Simulation summary

| Compound | Space group | Case | Theory | Remark | Result | measured |
|---|---|---|---|---|---|---|
| calcite-type iron(III) borate | - | - | PBEsol | - | mean atomic volume 8.8 A^3/atom | volume = 8.95 Å³/atom (diffraction) |
| orthorhombic ZnGdCsTe3 | Cmcm, no. 63 | - | r2SCAN | - | b-axis length 17.080 Å; lattice constant c 11.810 Å | a = 4.416, b = 16.715, c = 11.699 Å (153 K, diffraction, on the paper's own axes) |
| rock-salt BaSe | Fm-3m | on the r2SCAN+rVV10 structure | PBE0 | - | calculated direct gap E_g^dir 3.72 eV | smallest direct gap = 3.66 eV (NaCl structure, 2 K, at X) |
| β-plumbous fluoride | - | - | vdW-DF3-opt2 | - | bulk modulus 73 GPa | bulk modulus = 61.07 GPa (fluorite, 300 K, adiabatic, from single-crystal elastic constants, ultrasonic pulse) |
| Cr5B3 | I4/mcm | - | PBE+D3 | - | spin moment per Cr atom 0.00 μ_B | - |
| trigonal Cd2SrSb2 | P-3m1, no. 164 | - | MS2 | - | mean atomic volume 30.1 A^3/atom | volume = 30.04 Å³/atom (diffraction) |
| α-uranium disilicide | - | - | rVV10 | in its own antiferromagnetic order | net spin moment 0.00 μB/atom | - |
| monoclinic cerous phosphate | P2_1/c, no. 14 | - | MS2 | - | spin moment per Ce atom 0.95 μ_B | - |